Computed values

Formula & Symmetry & Case & Functional & Remark & Result & observed \\
\hline
Lu$_{3}$ScB$_{8}$ & #191 & - & DFT-PBEsol & - & density of states within about 0.4 eV of the Fermi level 0.288 states/eV per atom & - \\
CdAl4As4S & R3m & +1.5% biaxial strain in the (0001) plane & DFT (r2SCAN) & - & volume 23.8 Å³/atom & - \\
SrCa$_{2}$O$_{3}$ & #164 & pressure: 12 GPa & DFT-PBEsol & - & volume 13.4 Å³/atom & - \\
M'-YTaO4 & P2/c & - & GLLB-SC & - & calculated smallest direct gap 7.089 eV & YTaO4 (C2/c): optical gap = 5.0 eV (single crystal, absorption edge from Tauc plots of polarized transmittance) \\
γ-MoNi$_{3}$ & - & - & DFT-PBEsol & without LO-TO splitting & highest zone-center phonon frequency 279 cm-1 & - \\
ZrNiGe half-Heusler & - & ε$_{biax}$ = -1.5% in the (001) plane & GW (G₀W₀@HSE06) & - & calculated band gap 1.38 eV & - \\
Cs$_{2}$O$_{8}$IBr & #119 & - & SG4 & doubtful & hole mass (harmonic mean over directions) 5.732 m_e & - \\
La$_{4}$Ag$_{3}$Zn & #123 & - & revTPSS & doubtful: it includes the strain energy of another functional's geometry & formation energy -0.20 eV/atom & - \\
Ga$_{5}$NPAs$_{3}$ & #8 & - & PET-OMat-S (machine-learned potential) & - & shear modulus (Hill average) 47.16 GPa; Young's modulus (Hill average) 116.1 GPa; Poisson's ratio (Hill average) 0.231; Vickers hardness (empirical estimate) 7.121 GPa; longitudinal speed of sound in a polycrystal 5.156 km/s; transverse speed of sound in a polycrystal 3.051 km/s & - \\
BaLaTi$_{2}$O$_{6}$ & #123 & - & optPBE-vdW & - & volume 12.8 Å³/atom & - \\
La2Cu2SbP & P-6m2 & - & PET-OMat-S (machine-learned potential) & - & shear modulus (Hill average) 49.04 GPa; Young's modulus (Hill average) 122.6 GPa; Poisson's ratio (Hill average) 0.250; longitudinal speed of sound in a polycrystal 4.633 km/s; transverse speed of sound in a polycrystal 2.676 km/s; elastic Debye temperature 313.1 K & - \\
NbTaAl & #74 & - & PET-OMat-S (machine-learned potential) & - & shear modulus (Hill average) 72.32 GPa; Young's modulus (Hill average) 187.7 GPa; Poisson's ratio (Hill average) 0.298; longitudinal speed of sound in a polycrystal 5.179 km/s; transverse speed of sound in a polycrystal 2.779 km/s; elastic Debye temperature 354.0 K & - \\
ordered In$_{0.5}$Al$_{0.5}$P & #122 & - & DFT (LDA) & - & calculated smallest direct gap 1.559 eV & In0.5Al0.5P (alloy, F-43m): smallest direct gap = 2.61 eV (film, 6e+17 carriers per cm³, p-type cladding layer in laser structure, photoreflectance) \\
TaW$_{2}$N$_{3}$ & #155 & - & DFT (r2SCAN) & - & longitudinal speed of sound in a polycrystal 6.431 km/s; transverse speed of sound in a polycrystal 3.548 km/s; elastic Debye temperature 538.7 K & - \\
CsCdP & #129 & - & DFT (r2SCAN) & without LO-TO splitting & highest zone-center phonon frequency 244 cm-1 & - \\
RbBa$_{2}$TaO$_{5}$ & #71 & ε$_{biax}$ = -1.6% in the (010) plane & DFT (r2SCAN) & - & lattice constant a 3.995 Å; lattice constant b 6.613 Å; lattice constant c 11.88 Å; density 6.569 g/cm³; mean distance to the nearest neighbour 2.264 Å; shortest distance from Ba to its first shell of neighbours 2.618 Å & - \\